trigonal ordered Cd0.5Hg0.5S0.5Se0.5 (space group No. 156) was studied in PBE (remark: doubtful), where its elastic modulus C44 equals 12.21 GPa, its polycrystalline Poisson's ratio ν (Hill average) equals 0.363, its polycrystalline longitudinal sound velocity equals 3.253 km s⁻¹, its polycrystalline transverse sound velocity equals 1.509 km s⁻¹ and its Debye temperature from elastic wave velocities equals 165.8 K.
Mg3Zn2O5 (space group I4/mmm) (at 10 GPa) was studied in PBE, where its theoretical minimum direct band gap equals 3.288 eV.
Within r2SCAN, trigonal YScAlN3 (space group No. 156) is found to have an elastic modulus C33 of 449.0 GPa, an elastic modulus C44 of 127.0 GPa, a polycrystalline Poisson's ratio ν (Hill average) of 0.252, a polycrystalline longitudinal sound velocity of 8.642 km s⁻¹, a polycrystalline transverse sound velocity of 4.973 km s⁻¹ and a Debye temperature from elastic wave velocities of 730.1 K.
tetragonal GeSb2Se4 (space group No. 119) was studied in PBE, where its unit-cell edge length a equals 5.732 Å, its length of lattice vector c equals 11.33 Å, its volumetric mass density equals 5.639 g/cc, its mean distance to the closest neighbouring atom equals 2.835 Å, its shortest Se nearest-neighbour distance equals 2.806 Å and its distance from Se to its farthest first-shell neighbor equals 2.866 Å.
tetragonal ordered Na0.5Li0.5ScTe2 (space group No. 123) was studied in PBE, where its unit-cell edge length a equals 6.030 Å, its length of lattice vector c equals 5.851 Å, its volumetric mass density equals 4.919 g/cc and its mean distance to the closest neighbouring atom equals 2.926 Å.
CsCl-type PdCu (12 GPa) was studied in WC (remark: doubtful), where its electronic DOS in a window of about ±0.2 eV centered on the Fermi energy equals 0.665 states/eV per atom.
Within PBE, orthorhombic TiSi2O6 (space group No. 21) ((001) plane strained biaxially by +1.5%, remaining dimensions unchanged) (remark: doubtful) is found to have a mh* (harmonic average over directions) of 2.265 m0.
Within PBE, zinc(II) oxide (remark: doubtful) is found to have an εs of 11.0. Experimentally, it has a static permittivity of 8.2 (wurtzite, clamped (constant strain), infrared reflectivity).
Within PBEsol, Cs2CuNbSe4 (space group Fddd) is found to have a distance from Se to its farthest first-shell neighbor of 2.424 Å.
Within r2SCAN+D3(BJ), hexagonal arsenic (space group No. 194) is found to have a volume of 19.9 Å³ per atom. When As (R-3m) is measured, the volume is 21.33 Å³/atom (78 K, diffraction).
Within PBEsol, rhombohedral Ca2NI (space group No. 166) is found to have a formation energy from the elements of -1.35 eV/atom.
rhombohedral ordered Al0.5In0.5GaO3 (space group No. 146) was studied in MACE-MPA-0 (machine-learned potential), where its formation energy from the elements equals -2.18 eV/atom.
Within LDA, monoclinic ordered Mg0.5Zn0.5I2 (space group No. 10) (remark: doubtful: it includes the strain energy of another functional's geometry) is found to have a formation energy from the elements of -1.12 eV/atom.
trigonal cadmium metaarsenate (space group No. 162) ((0001) biaxial strain, ε = +1.5%) was studied in HSE06@PBE, where its theoretical minimum direct band gap equals 3.866 eV.
A sheet of Nb2Mo2S5Se3 was studied in PBE, where its electron work function equals 5.73 eV.
Within PBEsol+D3(BJ), tetragonal beryllia (space group No. 136) is found to have a volume of 7.0 Å³ per atom. When it is measured, the volume is 6.97 Å³/atom (diffraction).